SnS [P2₁2₁2₁] was studied in r2SCAN, where its volume per atom equals 27 Å³ per atom. In the lab, SnS (Pnma) shows a volume of 24.19 Å³/atom (diffraction).
Within r2SCAN, TaSe₄ [P4/mcc] is found to have a volume per atom of 23 Å³ per atom.
Au₄Ag₃In₂ [C2/m] was studied in r2SCAN, where its volume per atom equals 18 Å³ per atom.
Within EAM (force field), Fe₅Pt₅Pd₂ [C2/m] is found to have a volume per atom of 13 Å³ per atom.
Within r2SCAN, Ti₂Mo₅ [R-3m] is found to have a volume per atom of 16 Å³ per atom.
Within PBEsol, FeAl6 [Cmcm] is found to have a volume per atom of 15 Å³ per atom.
Ti₄AlGeN₂ [P-6m2] was studied in r2SCAN, where its volume per atom equals 13 Å³ per atom.
Y₄HfRh₅ [P4/mmm] was studied in r2SCAN, where its volume per atom equals 19 Å³ per atom.
Ba₂CN₂Br₂ [C2/m] was studied in r2SCAN+SOC, where its volume per atom equals 27 Å³ per atom.
Within rev-vdW-DF2, InGaTe5 [Cmc21] is found to have a volume per atom of 33 Å³ per atom.
ZrPtZn [P-62m] was studied in PBEsol, where its volume per atom equals 17 Å³ per atom.
Within r2SCAN, Ru₂Ge [Pnma] is found to have a volume per atom of 14 Å³ per atom.
Within SevenNet-l3i5 (machine-learned potential), BeCd₄Te₅ [Imm2] is found to have a volume per atom of 33 Å³ per atom.
La₆Ni₄N₆SbP₃ [Amm2] was studied in PBEsol, where its volume per atom equals 16 Å³ per atom.
Y₄Ag₂InGa [R-3m] was studied in PBEsol, where its volume per atom equals 24 Å³ per atom.
Within PBEsol, V₄Pd [Fmmm] is found to have a volume per atom of 13 Å³ per atom.
Within PET-OMat-S (machine-learned potential), Zr6RuS [P-1] is found to have a volume per atom of 21 Å³ per atom.
Hf₆AlInP₂ [Amm2] was studied in r2SCAN, where its volume per atom equals 20 Å³ per atom.
La₂SeSTe₄ [Amm2] was studied in rVV10, where its volume per atom equals 30 Å³ per atom.
CaGa₂P₂O₇ [R32] was studied in r2SCAN, where its volume per atom equals 15 Å³ per atom.
Within PBEsol, BaSrPbF6 [Imm2] is found to have a volume per atom of 17 Å³ per atom.
Bi₂Te₂S [C2/m] was studied in r2SCAN+D3(BJ), where its volume per atom equals 32 Å³ per atom. In experiments on Bi2Te2S (R-3m), the volume is 32.29 Å³/atom (diffraction).
Within HSE06+D3, MgBi₂Te₄ [R-3m] is found to have a volume per atom of 32 Å³ per atom.
NiRh₃Ag₂Cu₆ [I4mm] was studied in r2SCAN, where its volume per atom equals 13 Å³ per atom.
Zr4Pd4In2BiSb [I-4] was studied in PBEsol, where its volume per atom equals 21 Å³ per atom.
Co₈Si₃Ge [Pm] was studied in PBEsol, where its volume per atom equals 10 Å³ per atom.
Within r2SCAN, Sr4Ni3PdIn4 [Pm] is found to have a volume per atom of 24 Å³ per atom.
TaNi₃ [P6₃/mmc] was studied in r2SCAN+rVV10, where its volume per atom equals 12 Å³ per atom. As measured, TaNi3 (Pmmn) has a volume of 12.22 Å³/atom (diffraction).
Within PBEsol, CoAsS [Pmn21] is found to have a volume per atom of 14 Å³ per atom. As measured, CoAsS (Pca21) has a volume of 14.51 Å³/atom (diffraction).
Within r2SCAN, CmCl₃ [P6₃/m] is found to have a volume per atom of 25 Å³ per atom.
Within r2SCAN, Co₂Pt₆Cu₅Ni₃ [C2] is found to have a volume per atom of 13 Å³ per atom.
MgZnMo₂O₈ [P2] was studied in HSE06, where its volume per atom equals 11 Å³ per atom.